Simulation summary

formula & symmetry & measured & method & V/N [Å^3/atom] \\
\hline
orthorhombic PmRbF$_4$ & Pnma & - & r2SCAN meta-GGA & 16 \\
cubic TiAmBa$_2$O$_6$ & Fm-3m & - & r2SCAN meta-GGA & 15 \\
monoclinic U$_3$Tl$_2$Te$_6$ & C2/m & - & r2SCAN+rVV10 & 38 \\
tetragonal Rb$_3$GeCl$_7$ & P4/mbm & - & r2SCAN+rVV10 & 29 \\
hexagonal Bi$_2$Sn$_6$Ru & P-62m & - & r2SCAN+rVV10 & 26 \\
tetragonal ZnZrMg$_2$ & P4mm & - & r2SCAN meta-GGA & 20 \\
hexagonal SnFe$_3$Zr$_2$ & P6$_3$/mmc & - & r2SCAN meta-GGA & 16 \\
cubic Ru$_2$NbTi & Fm-3m & - & r2SCAN meta-GGA & 15 \\
tetragonal Ag$_5$Y$_4$Sr & P4/mmm & - & r2SCAN meta-GGA & 25 \\
tetragonal CoMg$_2$LaBa & P4/mmm & - & r2SCAN meta-GGA & 29 \\
monoclinic RhLiNaO$_3$ & C2/m & - & r2SCAN meta-GGA & 10 \\
triclinic (C$_6$H$_6$O$_2$)(C$_{10}$H$_2$N$_4$) & P-1 & volume = 11.19 Å³/atom (100 K, diffraction) & r2SCAN+rVV10 & 11 \\
cubic Al$_2$RhTi$_3$C & Fd-3m & - & r2SCAN meta-GGA & 14 \\
triclinic C$_{18}$H$_{14}$Cl$_2$N$_2$Zn & P-1 & - & r2SCAN+rVV10 & 11 \\
tetragonal Sn$_3$Ag$_4$MgBa$_2$ & P-4m2 & - & r2SCAN meta-GGA & 27 \\
SrMnF6 & Fm-3m & - & r2SCAN+U & 19 \\
monoclinic IrCoKS$_3$ & P2$_1$/m & - & r2SCAN meta-GGA & 20 \\
monoclinic Al$_2$Au$_3$Pd & C2/m & - & r2SCAN meta-GGA & 16 \\
Li2ScOsO6 & P21/c & - & r2SCAN meta-GGA & 10 \\
Na3Li(CO3)2 & C2/m & - & r2SCAN meta-GGA & 10 \\
orthorhombic WGd$_3$B$_7$ & Cmcm & - & r2SCAN meta-GGA & 12 \\
cubic ThSb & Pm-3m & ThSb (Fm-3m): volume = 31.52 Å³/atom (diffraction) & r2SCAN+rVV10 & 29 \\
orthorhombic Pu$_2$Tl$_3$O$_7$ & Cmmm & - & r2SCAN+rVV10 & 17 \\
tetragonal Cu$_2$AgTl$_2$F$_7$ & I4/mmm & - & r2SCAN+U & 15 \\
hexagonal NiLa$_2$As$_2$ & P6$_3$/mmc & - & r2SCAN meta-GGA & 24 \\
trigonal Hf$_4$CNS$_2$ & P-3m1 & - & r2SCAN meta-GGA & 15 \\
monoclinic TaRaNaSe$_4$ & P2$_1$/m & - & r2SCAN+rVV10 & 31 \\
tetragonal AgCu$_2$Pd$_5$ & I4/mmm & - & r2SCAN meta-GGA & 14 \\
C2H7AsO2 & C2/c & volume = 9.77 Å³/atom (200 K, diffraction) & r2SCAN+rVV10 & 9 \\
monoclinic C$_4$H$_{11}$GaN$_2$S$_2$ & P2$_1$/c & volume = 9.99 Å³/atom (298 K, diffraction) & r2SCAN+rVV10 & 10 \\
monoclinic CdCa$_4$O$_5$ & C2/m & - & r2SCAN meta-GGA & 14 \\
CsMn3O6 & C2/m & - & r2SCAN+U & 16 \\